Computed values

Compound  Symmetry  Case  measured  Method  Remark  Calculated direct band gap [eV]
AgBiO2  R-3m  -  -  HSE06@PBE  -  3.084
LiGaC  P63/mmc  -  -  hybrid DFT (HSE06)  -  2.208
ZrPtS4  P2/m  -  -  hybrid DFT (HSE06)  -  1.694
2H-gallium(III) phosphide  -  -  GaP (P63mc): band gap = 2.19 eV (nanostructure, film, 10 K, photoluminescence excitation)  PW91  -  1.279
ScIn2GaN4  P3m1  10 GPa  -  hybrid DFT (HSE06)  -  2.103
Zn6S5Se  P3m1  -  -  HSE06@PBE  -  2.740
In3GaSbAs3  Pmm2  ε_biax = +2% in the (001) plane  -  PBEsol0  -  0.689
Li8ZrO6  R-3  -  -  SCAN  -  5.829
rock-salt NaCl  -  -  band gap = 8.81 eV  GW (G0W0@LDA)  -  8.155
Li6PAs  P-6m2  +1.5% biaxial strain in the (10-10) plane  -  GW (G0W0@PBE)  -  2.614
tellurium-I  -  -  band gap = 0.33 eV  HSE06@PBE  -  0.544
disodium telluride (Na2Te)  P63/mmc  0.5 GPa  -  PBE0+D4  -  2.374
spinel magnesium scandium sulfide  -  -  band gap = 3.0 eV (powder, 300 K, optical)  HSE03  -  2.384
Na3OCl  Pm-3m  ε_biax = -1% in the (001) plane  -  hybrid DFT (HSE06)  -  3.831
Zn2Ga2S5  P-3m1  -  -  PBE+D3  doubtful: the gap is so narrow that the bands may be crossed or inverted  0.222
NaCl-type strontium monotelluride  -  ε_biax = +3% in the (001) plane  unstrained SrTe (Fm-3m): smallest direct gap = 3.6 eV (optical spectroscopy)  WC  -  2.382
TiSiC2  P3m1  -1% uniaxial deformation along [0001]  -  hybrid DFT (HSE06)  -  1.683
rubidium bromide (RbBr)  P63/mmc  -  RbBr (Fm-3m): optical gap = 6.6 eV (lowest absorption peak)  PBE0  -  5.878
cubic perovskite lead hafnium oxide  -  starting symmetry: Pmmm  PbHfO3 (perovskite, Pbam): band gap = 3.4 eV (optical measurement)  DFT (PBEsol)  -  2.364
zirconium nickel stannide half-Heusler  -  ε_biax = -2% in the (001) plane  unstrained ZrNiSn (half-Heusler, F-43m): smallest direct gap = 1.0 eV (single crystal, optical reflectivity with Kramers-Kronig analysis)  TASK  -  1.244
WMoO6  Imma  ε_biax = +3% in the (001) plane  -  HSE06@PBE  -  1.734
GeSiO4  P2/c  ε_biax = +2% in the (001) plane, all other strains zero  -  DFT (PBE)  -  2.421
hafnium dioxide (HfO2)  Pca21  ε_biax = +1.5% in the (001) plane  unstrained HfO2 (phase not stated): smallest direct gap = 5.9 eV  DFT (PBE)  -  4.505
Ge2N2O  Cmc21  -  -  HSE06@PBE  -  4.263
Mg2ZnO3  Immm  -  -  GW (G0W0@PBE)  -  5.528
wurtzite zinc(II) selenide  -  ε_biax = +1.5% in the (0001) plane  unstrained ZnSe (wurtzite, P63mc): band gap = 2.8 eV (300 K, direct)  PBE0@PBE  -  2.834
CsAg3O2  P-3m1  ε_biax = -0.8% in the (0001) plane  -  DFT (PBE)  -  1.424
galena (lead sulphide)  -  -  smallest direct gap = 0.41 eV (rocksalt, 300 K, direct)  WC  -  0.371
GaAlN2  P3m1  ε_biax = +0.75% in the (0001) plane  -  HSE06@PBE  -  3.906
zirconium orthogermanate (ZrGeO4)  P2/c  -  -  DFT (PBE)  -  3.444
CdHgTe2  P-4m2  ε_biax = -1% in the (100) plane  -  hybrid DFT (HSE06)  -  0.592
baddeleyite titania  -  under +3% shear between [001] and [010]  unstrained TiO2 (anatase, I41/amd): smallest direct gap = 3.98 eV (experiment quoted from earlier work)  DFT (r2SCAN)  -  2.728